DFT results

RhI2Cl (No. 15) was studied in r2SCAN+rVV10, where its E_form equals -0.5 eV atom⁻¹. MgFeSn6O8 (No. 12) (without spin polarization) was studied in r2SCAN+rVV10, where its E_form equals -1.5 eV atom⁻¹. Within r2SCAN+rVV10, Gd(OH)3·H2O (No. 4) is found to have an E_form of -1.8 eV atom⁻¹. Within r2SCAN, Ba2Mn3CdAs4 (No. 21) is found to have an E_form of -0.9 eV atom⁻¹. Within r2SCAN+U, CrSbF8 (No. 12) is found to have an E_form of -2.7 eV atom⁻¹. Pb8Te7I2 (No. 12) was studied in r2SCAN+rVV10, where its E_form equals -0.5 eV atom⁻¹. K4Pt5Ge3 (No. 146) (without spin polarization) was studied in r2SCAN, where its E_form equals -0.4 eV atom⁻¹. Ba2Be3O5 (P-421m) was studied in r2SCAN, where its E_form equals -2.8 eV atom⁻¹. UNpWB6 (P6mm) was studied in r2SCAN, where its E_form equals -0.5 eV atom⁻¹. Ta2H (P-3m1) was studied in r2SCAN, where its E_form equals 0.1 eV atom⁻¹. In the lab, Ta2H (phase not stated) shows a formation enthalpy of -32.6 kJ/mol (single crystal, 298 K). Within HSE06, NaClO4 (No. 88) is found to have an E_form of -0.5 eV atom⁻¹. In experiments on NaClO4 (Cmcm), the formation enthalpy is -386 kJ/mol (298 K). Within r2SCAN, Rb2Na4Te3 (I4/mmm) is found to have an E_form of -1.2 eV atom⁻¹. Within PBE, Ag3AsS3 (No. 161) is found to have an E_form of -0.1 eV atom⁻¹. As measured, it has a formation enthalpy of -111 kJ/mol (by high-temperature calorimetry). Within r2SCAN+U, Cs2ScVF6 (No. 139) is found to have an E_form of -3.2 eV atom⁻¹. KBa2Nb3O10 (No. 107) was studied in r2SCAN, where its E_form equals -2.9 eV atom⁻¹. TlPt2S3 (No. 166) was studied in r2SCAN+rVV10, where its E_form equals -0.5 eV atom⁻¹.